DFT results

Calculations on tetragonal silver gallium sulfide (+0.75% strain applied along the [001] axis) with r²SCAN yield a calculated Eg^dir of 1.555 eV. Experimentally, unstrained AgGaS2 (chalcopyrite, I-42d) has a band gap of 2.73 eV (300 K).
With TASK, we obtain for SnSi5C6 (P3m1, no. 156) (-2.4% equibiaxial strain in (0001), other strain components zero) a calculated Eg^dir of 2.893 eV.
With HSE06, we obtain for Sr2CdO2ClBr (I4mm) a calculated Eg^dir of 4.257 eV and a harmonic mean of the directional hole effective masses of 0.590 m_0.
With HSE06, we obtain for InTaSe4 (P2/c, no. 13) (remark: doubtful) a calculated Eg^dir of 0.427 eV.
With WC, we obtain for GeSi2 (I41/amd, no. 141) a calculated Eg^dir of 0.378 eV.
Calculations on CuAu-ordered InGaP2 with OFR2 yield a calculated Eg^dir of 1.085 eV. Experiment gives Ga0.5In0.5P (alloy, F-43m) a band gap of 1.92 eV (298 K, totally disordered alloy, near 1:1 Ga:In).
Calculations on Mg3HgS4 (P-43m, no. 215) (-1.5% strain applied along the [001] axis) with DD-r²SCANH yield a calculated Eg^dir of 3.514 eV.
Calculations on MgCd2S3 (Immm, no. 71) with HSE06 yield a calculated Eg^dir of 1.709 eV.
With vdW-DF2, we obtain for ZrSiC2 (P63mc) a calculated Eg^dir of 1.026 eV.
Calculations on Cd3Zn2Te5 (R3m, no. 160) (-1.5% strain applied along the [11-20] axis) with HSE06 yield a calculated Eg^dir of 1.536 eV, a strain energy of 1.122 meV atom⁻¹ and an axial stress under uniaxial loading (tensile positive) of -0.733 GPa. In experiments on Zn0.40Cd0.60Te (alloy, F-43m), the band gap is 1.84 eV (film, 4.5 K, exciton photoluminescence plus binding energy).
Calculations on half-Heusler TiPtGe (F-43m, no. 216) (under an applied pressure of 6 GPa) with ωB97X yield a calculated Eg^dir of 6.917 eV.
With r²SCAN, we obtain for SrAg2SiSTe3 (Cm) a calculated Eg^dir of 1.190 eV.
Calculations on Pb5SnS5Te (P3m1, no. 156) with r²SCAN+rVV10 yield a calculated Eg^dir of 0.733 eV.
Calculations on Tl2SCl6 (Fm-3m, no. 225) (at the lattice parameters of Cs2SCl6) with PBEsol yield a calculated Eg^dir of 2.479 eV.
Calculations on ReAlGe (P4/nmm, no. 129) with r²SCAN yield a calculated Eg^dir of 1.058 eV.
With M06-2X, we obtain for PdSe2Br6 (P-1, no. 2) (under an applied pressure of 2 GPa) a calculated Eg^dir of 4.753 eV.
Calculations on Au2SiTe3 (Cmc21, no. 36) with HSEsol yield a calculated Eg^dir of 1.553 eV.
Calculations on HfPtSi (F-43m, no. 216) ([001] axis strained by +2%, remaining dimensions unchanged) with PBEsol yield a calculated Eg^dir of 2.085 eV.
Calculations on MgCd2Zn2Se5 (Imm2, no. 44) with DD-RSH-CAM yield a calculated Eg^dir of 2.595 eV.
Calculations on PbBiO2F (P21/m, no. 11) with EV93 yield a calculated Eg^dir of 2.747 eV.
With PBEsol, we obtain for Ge5SSeTe3 (R3m, no. 160) (remark: doubtful: it relaxed to a cell whose proportions differ from the given one's by over 8%) a calculated Eg^dir of 0.648 eV.
With WC, we obtain for NaY2AgSe4 (P2/m) a calculated Eg^dir of 1.900 eV.
Calculations on KNa4Cl5 (R-3m, no. 166) with HSE06 yield a calculated Eg^dir of 6.355 eV.
Calculations on Ga2S3 (Imm2) with evGW0@r²SCAN yield a calculated Eg^dir of 3.360 eV. Experimentally, Ga2S3 (Cc) has a band gap of 3.4 eV.
With HSE06, we obtain for BaSr2CaTe4 (P2/m, no. 10) ((100) biaxial strain, ε = +1%) a calculated Eg^dir of 2.365 eV.
Calculations on Cd4HgS4Te (Imm2, no. 44) ((001) biaxial strain, ε = +1%) with HSE06 yield a calculated Eg^dir of 1.138 eV, a strain energy of 0.815 meV atom⁻¹ and a mean in-plane stress σ∥ (positive = tensile) of 0.475 GPa.
Calculations on LiAgSc2Se3Te (P1) with r²SCAN yield a calculated Eg^dir of 2.275 eV.
Calculations on lithium hexafluorostannate (P-31m, no. 162) with HSE06 yield a calculated Eg^dir of 7.737 eV.
Calculations on Cd7S4Se3 (R3m, no. 160) with AK13 yield a calculated Eg^dir of 2.217 eV.
With HSE06, we obtain for zinc silicon nitride (R3m, no. 160) (at the lattice parameters of ZnGeN2) a calculated Eg^dir of 1.552 eV.
With r²SCAN, we obtain for Al2TeSe4 (I4/m) (at 0.5 GPa) a calculated Eg^dir of 2.064 eV.
With DD-r²SCANH, we obtain for Li3MoO3F3 (R3, no. 146) (under an applied pressure of 3 GPa) a calculated Eg^dir of 7.653 eV.